Calculations on PbGe [Pmma] with optB88-vdW yield a computed energy band gap of 0.00 eV.
Calculations on L10 MnPd (+1% isotropic strain within the (001) plane) with HSE06 yield a computed energy band gap of 0.00 eV.
Calculations on CaYAuAg [F-43m] with LDA yield a computed energy band gap of 0.00 eV.
Calculations on B-vanadium pentoxide (+4.5% isotropic strain within the (010) plane) with HLE16 yield a computed energy band gap of 1.22 eV. In the lab, unstrained V2O5 (Pmmn) shows an optical gap of 2.31 eV (powder, diffuse reflectance).
Calculations on LaHBrI [R3m] (at 0.5 gigapascals) with HSE06+D3 yield a computed energy band gap of 4.37 eV.
Calculations on BaCaBiAsO6 [R3] (on the lattice of BaCaBiSbO6) with SOGGA11 yield a computed energy band gap of 1.82 eV.
With HISS+SOC, we obtain for AlAsSiSe [P3m1] (+2% uniaxial strain along [11-20], other dimensions held) a computed energy band gap of 1.80 eV.
With N12-SX, we obtain for YNaSTe [R3m] (with the lattice vectors of YInSTe) a computed energy band gap of 2.13 eV.
With HISS, we obtain for lithium [Im-3m] a computed energy band gap of 0.00 eV. Experiment gives it a band gap of 0 eV (bcc, a metal, no gap).
Calculations on Sr₂CuPdCl₈ [Fmmm] with TM (remark: not the ground state) yield a computed energy band gap of 0.31 eV.
Calculations on Cs2Be2Br5Cl [Cm] with HSE06 yield a computed energy band gap of 6.06 eV.
With r2SCAN, we obtain for ZnIn2GeN4 [I-42m] a computed energy band gap of 0.78 eV.
Calculations on antifluorite potassium sulfide with WC yield a computed energy band gap of 2.42 eV.
With HSE06+D3(BJ), we obtain for ordered Ta₃Te₁.₅S₀.₅ [Amm2] a computed energy band gap of 0.00 eV.
With GLLB-SC, we obtain for Na₂TaBiO₆ [R3] (at 2 gigapascals) a computed energy band gap of 3.21 eV.
With TASK, we obtain for GeSi₄C₄Sn [I-4] (ε_[001] = +0.75%, uniaxial) a computed energy band gap of 1.56 eV.
With HSE06, we obtain for Zr₆C₂N [P-31m] a computed energy band gap of 0.00 eV.
With r2SCAN, we obtain for MgCd4S2Se3 [R3m] (on the lattice of MgZn4S2Se3) a computed energy band gap of 1.49 eV.
With HSE06, we obtain for ordered Al₀.₅Ga₀.₅Pt [I4/mmm] a computed energy band gap of 0.00 eV.
With r2SCAN50, we obtain for ordered AlP₀.₆As₀.₄ [R3m] a computed energy band gap of 4.13 eV.
With evGW0@r2SCAN, we obtain for YAuS₂ [P2/m] a computed energy band gap of 1.96 eV.
With PBEsol+D3(BJ), we obtain for Cd₂Hg₂S₃Te [Pc] a computed energy band gap of 0.37 eV.
With HISS, we obtain for MgCu₂GeTe₂Se₂ [Fmm2] a computed energy band gap of 1.33 eV.
Calculations on Zn3STeSe [Cc] with HSE06 yield a computed energy band gap of 2.36 eV.
Calculations on GaAlB₂N₄ [R3m] with HSE06 yield a computed energy band gap of 4.01 eV.
Calculations on ordered CaS₀.₅Se₀.₅ [R-3m] (under uniaxial strain of +1.5% in the [0001] direction, other dimensions fixed) with HSE06 yield a computed energy band gap of 3.12 eV.
Calculations on HfTi₂AlC₄ [Pmmm] (with the lattice vectors of HfZr₂AlC₄) with HSE06 yield a computed energy band gap of 0.00 eV.
With BEEF-vdW, we obtain for Ti₄SnGeAs₂Te₄ [I-42m] (at 3 gigapascals) a computed energy band gap of 0.00 eV.
With HSE06, we obtain for CdTe5 [P2/m] (on the lattice of MnTe5) a computed energy band gap of 0.00 eV.
With HSE06, we obtain for TaTiGe [P-62m] (with the lattice vectors of ZrTiGe) a computed energy band gap of 0.00 eV.
With HSE06, we obtain for BaAl₂Se₄ [Cccm] a computed energy band gap of 4.04 eV.
With HISS, we obtain for SrGe3Si [I4mm] a computed energy band gap of 0.00 eV.